trigonal W2Si3C5 (P3m1, #156) was studied in DFT-HSE06, where its calculated band gap equals 0.00 eV.

monoclinic Ga3GeCN3 (Pm, #6) was studied in DFT-r2SCAN (remark: without LO-TO splitting), where its highest zone-center phonon frequency equals 753 cm⁻¹.

triclinic ordered Zn1.5Hg0.5WO4 (P1, #1) was studied in DFT-PBEsol, where its calculated band gap equals 1.21 eV.

Ag2AuTlTiSe4 (P-42m) was studied in DFT-r2SCAN, where its mean electron effective mass equals 1.05 electron masses.

trigonal ZrSnPtS6 (P3m1, #156) was studied in DFT (LDA) (remark: doubtful: it includes the strain energy of another functional's geometry), where its formation energy equals -0.91 eV per atom.

Within DFT-r2SCAN, trigonal ordered Mg0.5Zn0.5Se (P3m1, #156) (at p = 3 GPa) is found to have a volume of 23.3 Å³ per atom.

TaCu2In (Fm-3m) (+1% biaxial strain in the (110) plane) was studied in PET-OMat-S (machine-learned potential) (remark: without LO-TO splitting), where its highest zone-center phonon frequency equals 178 cm⁻¹.

Within DFT-PBEsol, hexagonal WVTiC3 (P-6, #174) is found to have a bulk modulus of 295 GPa.

Within rVV10, CdI2-type hafnium disulphide (remark: without LO-TO splitting) is found to have a highest zone-center phonon frequency of 321 cm⁻¹. In the lab, HfS2 (P-3m1) shows a highest zone-centre phonon of 338 cm⁻¹ (Raman at room temperature).

Within SG4, CdMg3Te4 (Pmm2) is found to have a static dielectric constant of 8.7.

orthorhombic TiCuB (Cmcm, #63) (-0.75% biaxial strain parallel to (001)) was studied in DFT-PBEsol, where its density of states within about 0.2 eV of the Fermi level equals 0.346 states/eV per atom, its energy relative to the unstrained cell equals 1.498 meV/atom and its mean in-plane stress, positive in tension equals -2.995 GPa.

tetragonal YScO2H2 (P-4m2, #115) was studied in DFT-r2SCAN, where its hole mass (harmonic mean over directions) equals 1.820 m_e.